Calculations on WNb2Cr2N5 (space group Imm2) with optB88-vdW yield a N(E) within ~0.2 eV of EF of 0.393 states/eV per atom, an electron spin polarization in an energy window around EF of -0.36 % and a maximum site-projected spin moment of 2.331 μB.

With DFT-PBEsol, we obtain for TiPd2Co (space group P4/mmm, no. 123) (with the lattice vectors of HfPd2Co) a nearest-neighbor distance averaged over all atoms of 2.711 Å and a mean distance d_avg of the 12 nearest atoms from the Ti site of 2.732 Å.

Calculations on Fe3Pd8 (space group C2/m, no. 12) with DFT-PBEsol yield a K0 of 198 GPa.

With DFT-PBEsol, we obtain for CsRbRuCl4Br2 (space group I-4m2, no. 119) a ΔHf of -1.26 eV atom⁻¹.

With vdW-DF-cx, we obtain for C7Br9N (space group Fdd2, no. 43) (remark: doubtful) a CBM effective mass of 3.65 mₑ.

Calculations on V2Os (space group P-3m1, no. 164) with OFR2 yield an average volume per atom of 13.3 Å^3/atom.

With r²SCAN+rVV10, we obtain for Hf3TaSe8 (space group P-3m1, no. 164) a ΔHf of -1.37 eV atom⁻¹.

With MACE-MPA-0 (machine-learned potential), we obtain for Ta5Mn4Rh (space group P4/mmm, no. 123) a minimum optical phonon frequency ω_min at the Γ point (imaginary modes negative) of 49.96 cm⁻¹.

With SevenNet-l3i5 (machine-learned potential), we obtain for Mg3LaHf2 (space group P4/mmm, no. 123) a K0 of 60 GPa.

With BEEF-vdW, we obtain for InAl3N2Sb2 (space group Cmm2) an average volume per atom of 20.3 Å^3/atom.

With DFT-PBEsol, we obtain for Cd6SSe2Te3 (space group Pmm2, no. 25) a vt (polycrystal) of 1.610 km/s and a ΘD (elastic) of 172.9 K.

Calculations on MgLi2SiTe4 (space group I-42m, no. 121) with vdW-DF-cx yield a K0 of 30 GPa.

Calculations on ZrP2O6H2 (space group P-3m1, no. 164) (-1.6% (0001) biaxial strain) with r²SCAN+D3(BJ) yield an average volume per atom of 12.3 Å^3/atom. Measurements on unstrained ZrP2O6H2 (P-3m1) find a volume of 12.89 Å³/atom (diffraction).

With DFT-PBEsol, we obtain for Ga6O (space group R-3m, no. 166) a minimum optical phonon frequency ω_min at the Γ point (imaginary modes negative) of 47.86 cm⁻¹.

Calculations on Ba2ZrTiN4 (space group P4mm, no. 99) with PET-MAD-S 1.6 (machine-learned potential) yield a minimum optical phonon frequency ω_min at the Γ point (imaginary modes negative) of 97.82 cm⁻¹.

With MACE-MPA-0 (machine-learned potential), we obtain for SnGe2SiO8 (space group Cmmm, no. 65) (+1.6% strain along the [010] axis, no transverse cell relaxation) an E(ε) − E(0) of 3.182 meV/atom and a uniaxial tensile stress (negative in compression) of 6.262 GPa.

Calculations on Ba3As2Si2 (space group Immm, no. 71) with DFT-PBEsol yield an average volume per atom of 29.0 Å^3/atom.

Calculations on La3RuPb (space group Pm-3m, no. 221) with DFT-HSE06 yield an average volume per atom of 32.4 Å^3/atom.

With DFT-PBEsol, we obtain for A15 V3Rh a ΔHf of -0.34 eV atom⁻¹.

With SevenNet-0 (machine-learned potential), we obtain for OsSn2 (space group Fmmm) an elastic modulus C44 of 11.18 GPa, a maximum zone-centre vibrational frequency of the computational cell of 171.3 cm⁻¹, a νH of 0.412, a polycrystalline P-wave velocity of 3.512 km/s, a vt (polycrystal) of 1.359 km/s and a ΘD (elastic) of 167.8 K.

With PBE0, we obtain for CoGa2S4 (space group I-4) (spins parallel) a calculated VBM–CBM gap of 3.31 eV.

With DFT-PBEsol, we obtain for Mg2HgZnSeTe3 (space group Pmm2, no. 25) a reciprocal of the direction-averaged inverse hole effective mass of 0.233 mₑ, a G_VRH of 14.77 GPa, a Hill-averaged Young's modulus of 39.78 GPa, a νH of 0.346 and a polycrystalline P-wave velocity of 3.454 km/s.

Calculations on In2SnF4 (space group I4/mmm, no. 139) (with the lattice vectors of In2PbF4) with DFT-HSE06 yield an E_onset (α = 10 μm⁻¹) of 2.943 eV, a reflectance at 589 nm of 19.23 %, an index of refraction at 589 nm of 2.562, an imaginary refractive index (589 nm) of 0.000, an index of refraction at 193 nm of 1.466 and an imaginary refractive index (193 nm) of 0.851.

With PBEsol+DMFT, we obtain for Ba6Ni5O15 (space group R32, no. 155) a calculated VBM–CBM gap of 0.70 eV.